According to r2SCAN+rVV10, O<sub>4</sub>TaY [P2<sub>1</sub>, No. 4] has an average volume per atom of 11.7 Å^3/atom. Experimentally, O4TaY (P2/c) has a volume of 12.25 Å³/atom (diffraction).
According to DFT-LDA, the (110) surface of CoPd2Ni [Pmmm] (4.3 Å film) has a surface formation energy of 2.24 J m⁻².
According to SevenNet-0 (machine-learned potential), GeO<sub>8</sub>Si<sub>3</sub> [Pmmm, No. 47] has an average volume per atom of 8.5 Å^3/atom.
According to DFT (PBEsol), a neutral Li vacancy (V<sub>Li</sub>) in LiS<sub>2</sub>Y [R-3m, No. 166] (28-atom cell) has a calculated largest energy gap near the Fermi level of 1.815 eV and a calculated E<sub>gap</sub> (HOMO-LUMO) of 0.000 eV.
At the r2SCAN meta-GGA level, a neutral C vacancy (V<sub>C</sub>) in BC<sub>2</sub>Sc<sub>2</sub> [I4/mmm, No. 139] (25-atom cell, from the pure elements) shows a formation energy of 2.20 eV.
At the HSE06@PBE level, substitutional C on the N site (C<sub>N</sub>) (site 8 of 8) in GeN<sub>8</sub>Si<sub>5</sub> [Cc, No. 9] (1 in 16) shows a calculated largest energy gap near the Fermi level of 2.879 eV, a calculated E<sub>gap</sub> (HOMO-LUMO) of 2.082 eV, a total spin magnetic moment of the cell of 1 μ_B and a largest local spin magnetic moment μ<sub>spin</sub> of 0.231 μ_B.
According to DFT (PBE), defect chalcopyrite Al<sub>2</sub>CdS<sub>4</sub> [I-4, No. 82] has a calculated largest energy gap near the Fermi level of 3.065 eV and a calculated E<sub>gap</sub> (HOMO-LUMO) of 3.065 eV. As measured, Al2CdS4 (I-4) has an optical gap of 3.94 eV (assuming a direct transition, at 85 K, from optical transmittance and reflectance, on a single crystal).
At the DFT (PBE) level, the neutral vacancy (V<sub>Si</sub>) (site 1 of 3) in open-framework Si (Si24) (36-atom cell, from the pure elements) shows a formation energy of 3.50 eV.
At the DFT (PBEsol) level, Co<sub>6</sub>Pd [C2/m, No. 12] shows a minimum atomic pair distance r<sub>min</sub> of 2.395 Å.
At the DFT (PBEsol) level, the (110) surface of Co<sub>3</sub>Fe [Pmmm, No. 47] (6.0 Å film) shows a density of electronic states g(E) within roughly 0.2 eV on either side of the Fermi level of 0.927 states/eV per atom, a spin polarization near E<sub>F</sub> of -67.08 % and a largest local spin magnetic moment μ<sub>spin</sub> of 2.682 μ_B.
According to AM05, a neutral Sb vacancy (V<sub>Sb</sub>) in AsCu<sub>4</sub>Sb [P4mm, No. 99] (24-atom cell, from the pure elements) (remark: doubtful: it includes the strain energy of another functional's geometry) has a formation energy of 2.13 eV.
At the Stillinger-Weber (force field) level, SeTe<sub>3</sub>Zn<sub>4</sub> [P-43m, No. 215] shows an average volume per atom of 26.9 Å^3/atom.
At the DFT-LDA level, Ge<sub>2</sub>O<sub>6</sub>Sn [C222, No. 21] shows a calculated density of 3.705 g/cm3, an average nearest-neighbour interatomic distance of 1.747 Å, an a-axis length of 5.449 Å, a cell parameter along the b axis of 9.704 Å, a c of 6.102 Å and an average distance between Ge and its 4 nearest neighbours of 1.725 Å.
At the PBE0@PBE level, the (11-20) surface of 2H-CSi [P6<sub>3</sub>mc, No. 186] (7.7 Å film, hydrogen-capped) shows a calculated band gap E<sub>g</sub> of 4.74 eV. Experiment gives bulk CSi (2H, P63mc) a band gap of 3.2 eV.
At the PBEsol0 level, substitutional N on the O site (N<sub>O</sub>) (site 4 of 4) in AlCdInO<sub>4</sub> [R3m, No. 160] (1 in 16) shows a calculated E<sub>gap</sub> (HOMO-LUMO) of 0.000 eV, a total spin magnetic moment of the cell of 1 μ_B and a largest local spin magnetic moment μ<sub>spin</sub> of 0.541 μ_B.
According to SevenNet-0 (machine-learned potential), CN<sub>2</sub>Zr<sub>3</sub> [P-3m1, No. 164] has a modulus of rigidity (Hill average) of 114.3 GPa, a Hill-averaged Young's modulus of 295.5 GPa, an elastic stiffness coefficient c<sub>11</sub> of 381.8 GPa, an elastic stiffness coefficient c<sub>12</sub> of 154.4 GPa, an elastic stiffness coefficient c<sub>13</sub> of 170.5 GPa and an elastic stiffness coefficient c<sub>33</sub> of 378.2 GPa.
At the PET-OMAD-S (machine-learned potential) level, the (010) surface of GeMoSi [P2<sub>1</sub>/m, No. 11] (6.8 Å film) shows a surface formation energy of 2.23 J m⁻².
At the vdW-DF-C09 level, Ge<sub>3</sub>IrPd<sub>3</sub>Pt<sub>2</sub> [Pm, No. 6] shows an E<sub>form</sub> of -0.35 eV per atom.
According to DFT (PBE), Cd<sub>6</sub>S<sub>6</sub>Se<sub>3</sub>TeZn<sub>4</sub> [P1, No. 1] has an orientationally averaged effective hole mass (harmonic average) of 0.274 m_0.
At the PBE+D3 level, the (101) surface of CuLiS [P4<sub>2</sub>/mmc, No. 131] (9.5 Å film) shows a CBM depth below vacuum of 2.31 eV.
According to DFT (PBEsol), the (001) surface of PdSb<sub>2</sub> [Pa-3, No. 205] (6.5 Å film) has an average nearest-neighbour interatomic distance of 2.562 Å, a geometric slab thickness excluding atomic radii of 4.373 Å and a minimum atomic pair distance r<sub>min</sub> of 2.557 Å.
According to HSE06@PBE, a 2D form of SSe<sub>5</sub>Sn<sub>3</sub> [R3, No. 146] (1 layer) (remark: doubtful) has a CBM depth below vacuum of 5.08 eV.
According to DFT (PBE), the (100) surface of CdO<sub>3</sub>Zn<sub>2</sub> [Cmc2<sub>1</sub>, No. 36] (15.4 Å film) has a CBM depth below vacuum of 5.54 eV.
According to PBE+D3(BJ), S<sub>4</sub>Se<sub>2</sub>W<sub>3</sub> [Cm, No. 8] has an electron effective mass m* of 0.64 m_0.